VNa₃Se₄ (I4̄3m, No. 217) by HSE06 => calculated E_gap 1.4 eV
IrPS (P2₁3, No. 198) by PBE => shear elastic modulus 126.5 GPa, elastic modulus 311 GPa
NiCsI₃ (P6₃/mmc, No. 194) by r2SCAN+rVV10 => calculated E_gap 1.5 eV; vs experiment: optical gap = 1.47 eV (powder, diffuse reflectance)
RhGe₂ (I4/mcm, No. 140), no spin by r2SCAN => volume 16 Å^3/atom
FeNaS₂ (I4̄2d, No. 122) by r2SCAN => crystal density 2.59 g/cc, E_coh per atom 3.82 eV atom⁻¹
KBeP (C2/m) by r2SCAN+rVV10 => ΔE_f -0.6 eV atom⁻¹
VC (P6₃/mmc, No. 194) by PBE => ΔE_f -0.4 eV atom⁻¹; vs experiment: VC (Fm-3m): formation enthalpy = -101 kJ/mol (298 K)
LaCoO3 (P63mc) by PBE => ΔE_f -2.2 eV atom⁻¹; vs experiment: LaCoO3 (R-3c): formation enthalpy = -1232 kJ/mol (powder, 298.15 K, acid solution calorimetry)
GeCl₂ (Fdd2, No. 43) by r2SCAN => electronic part of the relative permittivity at the r²SCAN level 4.01
ReCd₂O₄ (Imm2, No. 44) by r2SCAN => total magnetic moment per atom 0.0 Bohr magnetons per atom
UTiO5 (Pma2) by r2SCAN+rVV10 => ΔE_f -3.2 eV atom⁻¹
FeCs₂O₃ (C2/c, No. 15) by r2SCAN => volume 19 Å^3/atom